Simulation summary

## Sc<sub>3</sub>FeAl<sub>3</sub>Ge<sub>2</sub> (scandium iron aluminum germanide) [P-62m]
r2SCAN results
highest magnetic moment on any atom: 1.56 Bohr magnetons
saturation magnetisation μ_0M_s: 0.00 T
abs((N_↑ − N_↓)/(N_↑ + N_↓)) at E<sub>F</sub>: 0.00 %
ferromagnetic stabilization energy relative to the lowest competing magnetic order: -52 meV per magnetic atom

## Gd<sub>5</sub>Te<sub>7</sub> (gadolinium telluride) [P-1]
r2SCAN results
remark: the magnetic order is undecided
highest magnetic moment on any atom: 7.08 Bohr magnetons
saturation magnetisation μ_0M_s: 0.00 T
abs((N_↑ − N_↓)/(N_↑ + N_↓)) at E<sub>F</sub>: 0.00 %
ferromagnetic stabilization energy relative to the lowest competing magnetic order: -3 meV per magnetic atom

## intermetallic MnCoAl<sub>2</sub> [I4/mmm]
r2SCAN results
highest magnetic moment on any atom: 3.12 Bohr magnetons
saturation magnetisation μ_0M_s: 0.00 T
abs((N_↑ − N_↓)/(N_↑ + N_↓)) at E<sub>F</sub>: 0.00 %
ferromagnetic stabilization energy relative to the lowest competing magnetic order: -50 meV per magnetic atom

## InCrCl<sub>6</sub> (indium chromium chloride) [C2]
r2SCAN results
highest magnetic moment on any atom: 2.70 Bohr magnetons
saturation magnetisation μ_0M_s: 0.00 T
ferromagnetic stabilization energy relative to the lowest competing magnetic order: -2 meV per magnetic atom

## intermetallic NiAu<sub>3</sub> [P4/mmm]
r²SCAN+rVV10 results
highest magnetic moment on any atom: 0.54 Bohr magnetons
saturation magnetisation μ_0M_s: 0.00 T
abs((N_↑ − N_↓)/(N_↑ + N_↓)) at E<sub>F</sub>: 0.00 %
ferromagnetic stabilization energy relative to the lowest competing magnetic order: -14 meV per magnetic atom

## RaNi<sub>2</sub>F<sub>6</sub> (radium nickel fluoride) [P-31m]
r²SCAN+U results
remark: the magnetic order is undecided
highest magnetic moment on any atom: 1.75 Bohr magnetons
saturation magnetisation μ_0M_s: 0.00 T
ferromagnetic stabilization energy relative to the lowest competing magnetic order: 0.0 meV per magnetic atom

## SrZn [Cmcm]
r2SCAN results
remark: the magnetic order is undecided
highest magnetic moment on any atom: 0.03 Bohr magnetons
saturation magnetisation μ_0M_s: 0.03 T
abs((N_↑ − N_↓)/(N_↑ + N_↓)) at E<sub>F</sub>: 3 %

## CrGeS3 [R-3]
r²SCAN+rVV10 results
highest magnetic moment on any atom: 2.74 Bohr magnetons
saturation magnetisation μ_0M_s: 0.00 T
ferromagnetic stabilization energy relative to the lowest competing magnetic order: -4 meV per magnetic atom

## Ca<sub>11</sub>Fe<sub>2</sub>N<sub>10</sub> (calcium iron nitride) [Cm]
r2SCAN results
remark: the magnetic order is undecided
highest magnetic moment on any atom: 1.47 Bohr magnetons
saturation magnetisation μ_0M_s: 0.00 T
ferromagnetic stabilization energy relative to the lowest competing magnetic order: -1 meV per magnetic atom

## Bi3MoO7 [C2]
HSE06 results
highest magnetic moment on any atom: 0.43 Bohr magnetons
saturation magnetisation μ_0M_s: 0.00 T

## CrAl6 [Cmcm]
r2SCAN results
highest magnetic moment on any atom: 1.67 Bohr magnetons
saturation magnetisation μ_0M_s: 0.00 T
abs((N_↑ − N_↓)/(N_↑ + N_↓)) at E<sub>F</sub>: 0.00 %
ferromagnetic stabilization energy relative to the lowest competing magnetic order: -9 meV per magnetic atom

## intermetallic Ta<sub>2</sub>Fe<sub>3</sub>Ga [P6<sub>3</sub>/mmc]
r2SCAN results
highest magnetic moment on any atom: 2.23 Bohr magnetons
saturation magnetisation μ_0M_s: 0.00 T
abs((N_↑ − N_↓)/(N_↑ + N_↓)) at E<sub>F</sub>: 0.00 %
ferromagnetic stabilization energy relative to the lowest competing magnetic order: -21 meV per magnetic atom

## intermetallic Fe<sub>3</sub>Co<sub>7</sub> [C2/m]
r2SCAN results
highest magnetic moment on any atom: 3.01 Bohr magnetons
saturation magnetisation μ_0M_s: 2.28 T
abs((N_↑ − N_↓)/(N_↑ + N_↓)) at E<sub>F</sub>: 62 %
ferromagnetic stabilization energy relative to the lowest competing magnetic order: 161 meV per magnetic atom
experimental value: Fe3Co7 (Im-3m): saturation magnetisation = 1.933 T (298 K)

## intermetallic HfFe<sub>6</sub>Al<sub>6</sub> [Immm]
r2SCAN results
highest magnetic moment on any atom: 2.20 Bohr magnetons
saturation magnetisation μ_0M_s: 0.78 T
abs((N_↑ − N_↓)/(N_↑ + N_↓)) at E<sub>F</sub>: 8 %
ferromagnetic stabilization energy relative to the lowest competing magnetic order: 5 meV per magnetic atom

## intermetallic Mn<sub>6</sub>RuRh [P4/mmm]
r2SCAN results
highest magnetic moment on any atom: 3.74 Bohr magnetons
saturation magnetisation μ_0M_s: 0.86 T
abs((N_↑ − N_↓)/(N_↑ + N_↓)) at E<sub>F</sub>: 13 %
ferromagnetic stabilization energy relative to the lowest competing magnetic order: -319 meV per magnetic atom

## YFe10Si2 [Immm]
r2SCAN results
highest magnetic moment on any atom: 2.85 Bohr magnetons
saturation magnetisation μ_0M_s: 1.68 T
abs((N_↑ − N_↓)/(N_↑ + N_↓)) at E<sub>F</sub>: 32 %
ferromagnetic stabilization energy relative to the lowest competing magnetic order: 169 meV per magnetic atom
experimental value: YFe10Si2 (ThMn12 type, I4/mmm): saturation moment per atom = 1.082 μB (77 K)

## Ti2V4O9 [P-3c1]
r²SCAN+U results
highest magnetic moment on any atom: 1.85 Bohr magnetons
saturation magnetisation μ_0M_s: 0.00 T
ferromagnetic stabilization energy relative to the lowest competing magnetic order: -83 meV per magnetic atom

## MnFe4Si3 [Amm2]
r2SCAN results
remark: the magnetic order is undecided
highest magnetic moment on any atom: 3.17 Bohr magnetons
saturation magnetisation μ_0M_s: 1.32 T
abs((N_↑ − N_↓)/(N_↑ + N_↓)) at E<sub>F</sub>: 54 %
ferromagnetic stabilization energy relative to the lowest competing magnetic order: 1 meV per magnetic atom
experimental value: MnFe4Si3 (alloy, P63/mcm): saturation moment per atom = 0.9523 μB (20 K, vibrating-sample magnetometry)

## TaVC<sub>2</sub> (tantalum vanadium carbide) [R-3m]
r2SCAN results
highest magnetic moment on any atom: 0.57 Bohr magnetons
saturation magnetisation μ_0M_s: 0.00 T
abs((N_↑ − N_↓)/(N_↑ + N_↓)) at E<sub>F</sub>: 0.00 %
ferromagnetic stabilization energy relative to the lowest competing magnetic order: -11 meV per magnetic atom

## FeNbO<sub>4</sub> (ferric niobate) [C2/m]
r2SCAN results
highest magnetic moment on any atom: 3.81 Bohr magnetons
saturation magnetisation μ_0M_s: 0.00 T
ferromagnetic stabilization energy relative to the lowest competing magnetic order: -127 meV per magnetic atom

## Rb<sub>2</sub>KCrCl<sub>6</sub> (rubidium potassium chromium chloride) [Fm-3m]
HSE06 results
remark: the magnetic order is undecided
highest magnetic moment on any atom: 2.75 Bohr magnetons
saturation magnetisation μ_0M_s: 0.00 T
ferromagnetic stabilization energy relative to the lowest competing magnetic order: -1 meV per magnetic atom

## NiTi<sub>2</sub>O<sub>2</sub>(PO<sub>4</sub>)<sub>2</sub> [P2<sub>1</sub>/c]
r²SCAN+U results
remark: the magnetic order is undecided
highest magnetic moment on any atom: 1.71 Bohr magnetons
saturation magnetisation μ_0M_s: 0.14 T
ferromagnetic stabilization energy relative to the lowest competing magnetic order: 0.0 meV per magnetic atom

## NbMnGe (niobium manganese germanide) [P-62m]
r2SCAN results
highest magnetic moment on any atom: 3.28 Bohr magnetons
saturation magnetisation μ_0M_s: 0.00 T
abs((N_↑ − N_↓)/(N_↑ + N_↓)) at E<sub>F</sub>: 0.00 %
ferromagnetic stabilization energy relative to the lowest competing magnetic order: -38 meV per magnetic atom

## CrMnB2 [Amm2]
r2SCAN results
highest magnetic moment on any atom: 2.35 Bohr magnetons
saturation magnetisation μ_0M_s: 0.00 T
abs((N_↑ − N_↓)/(N_↑ + N_↓)) at E<sub>F</sub>: 0.00 %
ferromagnetic stabilization energy relative to the lowest competing magnetic order: -28 meV per magnetic atom